When LiAlO2 (P41212) is measured, the volume is 10.43 Å³/atom (345 K, diffraction). According to PET-OMat-S (machine-learned potential), alpha-LiAlO2 in R-3m has a cell volume per atom of 8 Å³/atom.

According to DFT (PBE), GaN4SbY2 in P3m1 (at 3 GPa) has a cell volume per atom of 16 Å³/atom.

According to DFT-LDA, HgPbBi2 in P4/mmm has a cell volume per atom of 28 Å³/atom.

At the RPBE level, F2HfTe in P4/mmm (+2% biaxial strain in the (001) plane) shows a cell volume per atom of 26 Å³/atom.

At the DFT-LDA level, Pb4SeTe3 in Pm-3m (-1% uniaxial strain along [110]) shows a cell volume per atom of 31 Å³/atom.

At the SCAN level, BiInS2 in P-6m2 shows a cell volume per atom of 29 Å³/atom.

At the DFT (PBE) level, Ge2TiV in Pmmm (at 3 GPa) shows a cell volume per atom of 15 Å³/atom.

Experimentally, PbS (Fm-3m) at ambient pressure has a volume of 26.15 Å³/atom (diffraction). According to DFT-LDA, rock-salt lead sulphide (at 6 GPa) has a cell volume per atom of 23 Å³/atom.